Calculated properties

Compound & Symmetry & System & observed & Method & Remark & Top optical phonon [cm⁻¹] \\
\hline
WTaCAl & #160 & - & - & MACE-MPA-0 (machine-learned potential) & without LO-TO splitting & 513 \\
LuInGa2O6 & #164 & -2% equibiaxial strain in (0001) & - & PET-OMat-S (machine-learned potential) & without LO-TO splitting & 654 \\
Na3AsSe4 & #217 & at the lattice parameters of Na3PSe4 & - & PET-OMAD-S (machine-learned potential) & without LO-TO splitting & 274 \\
Al4TeSeS2 & #156 & at 1.5 GPa & - & rVV10 & without LO-TO splitting & 456 \\
CuPt-ordered InGaP2 & R3m & - & InGaP2 (alloy, F-43m): highest zone-centre phonon = 372 cm⁻¹ (infrared transmission) & PBEsol & without LO-TO splitting & 351 \\
HfZrTi2O8 & P422 & - & - & PBEsol & without LO-TO splitting & 746 \\
Fe3AlC & #221 & at the lattice parameters of Ti3AlC & - & PET-OMat-S (machine-learned potential) & without LO-TO splitting & 412 \\
rocksalt rubidium chloride & #225 & at the lattice parameters of KCl & RbCl (Fm-3m): highest zone-centre phonon = 118 cm⁻¹ (film, far-infrared transmission) & PBE & without LO-TO splitting & 143 \\
BaSrZr2O6 & #38 & Amm2 starting geometry & - & rigid-ion Morse (force field) & doubtful; without LO-TO splitting & 872 \\
Ta2SiGe & #47 & - & - & PBE & without LO-TO splitting & 340 \\
Ag2S & Cmcm & -0.5% biaxial strain in the (001) plane & - & PBEsol & without LO-TO splitting & 294 \\
Sc2MgTl & #225 & - & - & PET-OMat-S (machine-learned potential) & without LO-TO splitting & 238 \\
Hf3SnO8 & #71 & at the lattice parameters of Ti3SnO8 & - & PBEsol & without LO-TO splitting & 946 \\
Ba2BiSbO6 & R-3 & -1.6% biaxial strain in the (10-10) plane & - & MACE-MPA-0 (machine-learned potential) & without LO-TO splitting & 679 \\
alpha-Zr2N2S & - & - & - & PBE & without LO-TO splitting & 575 \\
wurtzite gallium nitride & #186 & +2.4% equibiaxial strain in (11-20) & unstrained GaN (P63mc): highest zone-centre phonon = 692 cm⁻¹ (300 K, inelastic x-ray scattering) & r2SCAN & without LO-TO splitting & 658 \\
In2PAs & #156 & - & - & MACE-MPA-0 (machine-learned potential) & without LO-TO splitting & 287 \\
K2PbWF12 & #65 & - & - & PET-MAD-S 1.6 (machine-learned potential) & without LO-TO splitting & 762 \\
CuAu-ordered InGaSb2 & #115 & - & - & PET-OMat-S (machine-learned potential) & without LO-TO splitting & 191 \\
Sn2CGe & #115 & at 2 GPa & - & r2SCAN & without LO-TO splitting & 492 \\
FeRu & #221 & - & - & PBEsol & without LO-TO splitting & 197 \\
CuO (cupric oxide) & #225 & at 16 GPa & CuO (monoclinic (tenorite), C2/c) at ambient pressure: highest zone-centre phonon = 625 cm⁻¹ (powder, 300 K, Raman spectroscopy) & PBE & without LO-TO splitting & 415 \\
BSb & - & sheet & - & LDA & without LO-TO splitting & 733 \\
epsilon-iron monosilicide & #198 & +1.6% uniaxial strain parallel to [111] & unstrained FeSi (cubic B20, P213): highest zone-centre phonon = 454 cm⁻¹ (single crystal, 4 K, far-infrared reflectivity) & r2SCAN & without LO-TO splitting & 486 \\